NbTaC2(11-20) surface (P-6m2, #187), t_film = 9.1 Å | GGA-PBE | work function 3.94 eV
Li2SbNbO6 (R-3, #148), point defect v_Li (q = 0), 40-atom supercell, referenced to the pure elements | r²SCAN (remark: doubtful: it includes the strain energy of another functional's geometry) | formation energy E_f 5.51 eV
Si5C3Ge2 (C2, #5) | GGA-PBE (remark: doubtful: it includes the strain energy of another functional's geometry) | formation enthalpy 0.14 eV per atom
PbSn4S3Te2 (R3m, #160) | GGA-PBE | formation enthalpy -0.38 eV per atom
Ge7C(010) surface (Cm, #8), t_film = 7.6 Å | PBE+D3 (remark: doubtful: it includes the strain energy of another functional's geometry) | surface energy σ 0.92 J/m²
Mg4Pb2I11Br (Pm, #6) | PBEsol+D3(BJ) | formation enthalpy -1.57 eV per atom
FeLiP(100) surface (P4/nmm, #129), t_film = 9.1 Å | rSCAN (remark: doubtful) | density of states N(E) averaged over approximately EF ± 0.2 eV 0.551 states/eV per atom
Bi2BrCl5, atomically thin sheet | r²SCAN (remark: doubtful) | VBM depth below vacuum 7.96 eV
CuCo(001) surface (P2/m, #10), t_film = 12.1 Å | GGA-PBEsol | magnetic moment 0.81 Bohr magnetons per atom
MoW3S8 (Imm2, #44) | LDA (remark: doubtful) | electron effective mass 0.52 m0
ferroelectric LiTaO3 (R3c), (11-20) surface, 7.7 Å film | GGA-PBEsol | VBM depth below vacuum 7.02 eV
SnOS(001) surface (P213, #198), t_film = 5.7 Å | HSEsol | calculated band gap 1.42 eV
VTiSi4 (Pm, #6) | GGA-PBE | density of states N(E) averaged over approximately EF ± 0.4 eV 0.498 states/eV per atom
CuGaS2 (P4/mmm) | r²SCAN | density of states N(E) averaged over approximately EF ± 0.4 eV 0.361 states/eV per atom
wurtzite lithium chloride(11-20) surface, t_film = 13.7 Å | GGA-PBEsol | calculated smallest valence-to-conduction band gap at the same k-point 5.751 eV; vs expt.: bulk LiCl (rock salt, Fm-3m): band gap 9.4 eV (mostly low-temperature values)
beta-indium(II) selenide, atomically thin sheet, 1-layer slab | HSE06@PBE | electron affinity χ 4.13 eV; vs expt.: InSe (layered, R3m): electron affinity 4.45 eV (few layers)
ZrHfN2Cl2 (C2/m, #12), atomically thin sheet, 1-layer slab | rev-vdW-DF2 | mh* (harmonic average over directions) 8.183 m0
PbSi2Ge3 (I-4m2), (100) surface, 6.2 Å film | GGA-PBE | surface energy σ 0.68 J/m²
NbHf4C5(110) surface (I4/mmm, #139), t_film = 4.6 Å | GGA-PBEsol | average distance from each atom to its closest neighbor 2.196 Å | extent of the slab's atomic coordinates along the surface normal 2.266 Å | shortest interatomic distance 2.097 Å
NiSi (nickel monosilicide) (Pmmn, #59), (001) face, t_film = 18.7 Å | LDA (remark: doubtful: it includes the strain energy of another functional's geometry) | surface energy σ 2.22 J/m²
Co3Pt2PdO6 (C2/m, #12) | LDA | mean bond length at the Pd site for 2-fold coordination 1.981 Å | mean bond length at the Pt site for 2-fold coordination 1.971 Å
Ge2BiSb3Te8 (Pm, #6) | r2SCAN+rVV10 | calculated smallest valence-to-conduction band gap at the same k-point 0.254 eV
In3AsSb2(11-20) surface (P3m1, #156), t_film = 4.5 Å | GGA-PBEsol | electron affinity χ 3.74 eV
WMo2, (010) film, about 9 Å thick ({110} on the underlying cubic axes), with Re for the outermost Mo | r²SCAN | density of states N(E) averaged over approximately EF ± 0.2 eV 0.837 states/eV per atom
Hg3MgCd4S4Se4 (P3m1, #156) | GGA-PBEsol | calculated density 5.958 g/cm^3 | average distance from each atom to its closest neighbor 2.542 Å | unit cell dimension a 8.423 Å | unit-cell edge length c 6.894 Å | mean bond length at the Mg site for 4-fold coordination 2.527 Å | mean bond length at the Hg site for 4-fold coordination 2.614 Å
PdPtSi4(11-20) surface (R-3m, #166), t_film = 4.4 Å | GGA-PBE | work function 4.58 eV
alpha-quartz GeO2 (P3121) | GGA-PBE | calculated smallest valence-to-conduction band gap at the same k-point 3.155 eV; vs expt.: band gap 6.6 eV (hexagonal, quartz type)
GaAlO3 (R32) | SevenNet-l3i5+D3(BJ) (machine-learned potential) | formation enthalpy -2.50 eV per atom
R-Nb2O5 (C2/m), (110) surface, 3.7 Å film | GGA-PBEsol | surface energy σ 0.60 J/m²
VGe2Sb (R3m, #160) | LDA | c13 50.36 GPa | c33 134.7 GPa | c44 28.34 GPa | Poisson's ratio (Hill) 0.320 | polycrystalline longitudinal sound velocity 4.023 km/s | aggregate shear-wave velocity VS 2.072 km/s
Mg3CuO4 (Pm-3m), neutral O vacancy (next to 6 Mg), 32-atom cell, from the pure elements | SCAN (remark: doubtful: it includes the strain energy of another functional's geometry) | formation energy E_f 7.35 eV
SnGe2N4 (P21/m, #11), point defect v_Ge (q = 0) (site 1 of 2), cell size N_atoms = 28 | r2SCAN+rVV10 | net spin magnetisation per cell 4 Bohr magnetons | largest local magnetic moment (spin contribution) 0.657 Bohr magnetons